Computed values

Hf2Ti2SnS10 (C2/m), at 6 GPa / r2SCAN+D3(BJ) / average volume per atom: 19 Å³/atom
BaLaTi2N5 (P4/mmm) / BEEF-vdW / average volume per atom: 15 Å³/atom
Co$_{2}$Zr$_{2}$HfSc$_{2}$ (P1), uniaxial [100] strain of -2% / r2SCAN meta-GGA / average volume per atom: 19 Å³/atom
NaO (Cmce) / HSE06 hybrid DFT / average volume per atom: 13 Å³/atom [lab value: NaO (P-62m): volume 12.40 Å³/atom (diffraction)]
monoclinic benzene (C$_{6}$H$_{6}$), P = 1 GPa / rVV10 / average volume per atom: 9 Å³/atom [lab value: C6H6 (P21/c) at ambient pressure: volume 8.51 Å³/atom (296 K, diffraction)]
Sn2TiPbO6 (P4mm) / DFT (PBEsol) / average volume per atom: 14 Å³/atom
SrAsP (Pna21) / PET-OMAD-S (machine-learned potential) / average volume per atom: 28 Å³/atom
Pt$_{4}$Mg$_{2}$B (Cmmm), P = 6 GPa / r2SCAN meta-GGA / average volume per atom: 14 Å³/atom
Ru$_{4}$CoPtAl$_{6}$ (P4/mmm, tetragonal), (001) biaxial strain, ε = -1% / r2SCAN meta-GGA / average volume per atom: 13 Å³/atom
AlSc$_{3}$ (Pm-3m) / r2SCAN meta-GGA / average volume per atom: 22 Å³/atom
Co$_{4}$Fe$_{3}$Si (I4/mmm) / HSE06 hybrid DFT / average volume per atom: 11 Å³/atom
BaNaTeF (P4/nmm) / HSE06 hybrid DFT / average volume per atom: 28 Å³/atom